Computed values

| crystal | space group | system | theory | remark | volume [Å³ per atom] | expt. |
|---|---|---|---|---|---|---|
| ReSeTe | Pm | - | r2SCAN+D3(BJ) | - | 23.1 | - |
| GeSiC | Imm2 | +1.5% uniaxial strain along [100] | hybrid DFT (HSE06) | - | 14.3 | - |
| ScPt2In | I-4m2 | - | MACE-MPA-0 (machine-learned potential) | - | 17.7 | - |
| monoclinic PbSiS2Se2 | C2 | - | DFT (LDA) | doubtful: it relaxed to a cell whose proportions differ from the given one's by over 8% | 25.1 | - |
| tetragonal In2Zn2Zr3Hf | I4mm | - | HISS | - | 20.0 | - |
| orthorhombic AgV5 | Cmmm | - | SOGGA11 | - | 14.8 | - |
| trigonal Mo2NbHfN4 | P3m1 | - | SevenNet-l3i5 (machine-learned potential) | - | 10.7 | - |
| orthorhombic AgCuFr2O4 | Amm2 | - | DFT (r2SCAN) | - | 24.3 | - |
| trigonal SnLi2F6 | P-31m | - | DFT-PBEsol | - | 10.8 | - |
| monoclinic NbTaPdS4Se2 | Cm | - | rVV10 | - | 20.9 | - |
| Zn2Sn2SeTe3 | R3m | - | DFT-PBEsol | - | 25.4 | - |
| tetragonal Zn2ZrAg | P4/mmm | - | PET-MAD-S 1.6 (machine-learned potential) | - | 16.9 | - |
| Rb4AuHCl2 | P2/m | - | DFT-PBEsol | - | 34.9 | - |
| Ge5SnS4Se2 | P-3m1 | - | DFT-PBEsol | - | 20.6 | - |
| tetragonal CdFeTi4 | P4/mmm | - | DFT (r2SCAN) | - | 16.1 | - |
| Sc3Ir2Cu | P4/mmm | - | DFT (LDA) | - | 16.0 | - |
| trigonal Zr2S2SeTe | P3m1 | - | rev-vdW-DF2 | - | 25.0 | - |
| cubic Mn7Co | Fm-3m | - | HSE12 | doubtful | 17.6 | - |
| orthorhombic CuRhIrTi | Pmmm | - | DFT (LDA) | - | 13.1 | - |
| tetragonal InLaN | P4/nmm | - | MACE-MPA-0 (machine-learned potential) | - | 30.0 | - |
| cubic Be4TeO3 | P-43m | - | PET-OMat-S (machine-learned potential) | - | 10.5 | - |
| cubic Ba4Po3S | Pm-3m | - | r2SCAN+D3(BJ)-ATM | - | 43.0 | - |
| NbNi3 | Fmmm | - | DFT (LDA) | - | 11.5 | NbNi3 (Pmmn): volume 12.32 Å³/atom (diffraction) |
| orthorhombic Nb5Zr | Cmmm | under 7.5 GPa | MACE-MPA-0 (machine-learned potential) | - | 18.2 | - |